DFT results

ZrHf5S3 (R3, rhombohedral) by DFT-LDA → volume per atom 18 Å³ per atom
Ag2Au4Y (I4/mmm, tetragonal) by MS2 → volume per atom 19 Å³ per atom
CoIn2 (Fddd) by MACE-MPA-0 (machine-learned potential) → volume per atom 18 Å³ per atom; vs expt.: volume 18.46 Å³/atom (diffraction)
C28H16N2 (C2/c, monoclinic), at 1.5 GPa by r2SCAN+D3(BJ) → volume per atom 9 Å³ per atom; vs expt.: C28H16N2 (C2/c) at ambient pressure: volume 10.38 Å³/atom (190 K, diffraction)